Computed values

[r²SCAN] Al4Mg3Ca3C4O4 (0001) surface [R-3m, #166]: surface formation energy = 1.35 J m⁻²
[rev-vdW-DF2] α-KrF2 [I4/mmm, #139]: volumetric mass density = 3.55 g cm⁻³; vs observed: KrF2 (solid): density 3.24 g/cm³ (tetragonal, calculated from lattice constants, X-ray)
[rev-vdW-DF2] SnGeSeS [Pmn21, #31]: total magnetic moment per atom = 0.00 Bohr magnetons per atom
[r²SCAN+rVV10] Cs2TeSeS [Cc, #9]: formation enthalpy = -1.04 eV atom⁻¹
[r²SCAN+rVV10] NbCs3Te4 (120) surface [Pnma, #62]: surface formation energy = 0.26 J m⁻²
[r²SCAN] K7CN2 [C2/m, #12]: volumetric mass density = 1.06 g cm⁻³, decomposition energy (negative if stable) = 39 meV per atom, cohesive energy (E_coh) = 2.57 eV atom⁻¹
[r²SCAN+rVV10] HfTe [P-6m2, #187]: mean atomic volume = 23.1 Å³/atom
[r²SCAN] Al8Cu3Pd (111) surface [Pm-3m, #221]: surface formation energy = 1.39 J m⁻²
[r²SCAN+U] V3CrRbO8 [Cm, #8] (remark: the magnetic order is undecided): total magnetic moment per atom = 0.46 Bohr magnetons per atom
[r²SCAN] Ga30Au5Y4Pr [P4/m, #83] (remark: 4f moments left out): total magnetic moment per atom = 0.00 Bohr magnetons per atom
[r²SCAN] ZnSi3ON4 [Cc, #9]: bulk elastic modulus = 140 GPa
[HSE06] CrAgP2S6 [R3, #146]: computed bandgap = 2.09 eV; vs observed: CrAgP2S6 (P2/c): optical gap 1.32 eV (300 K, absorption onset from transmission and reflection)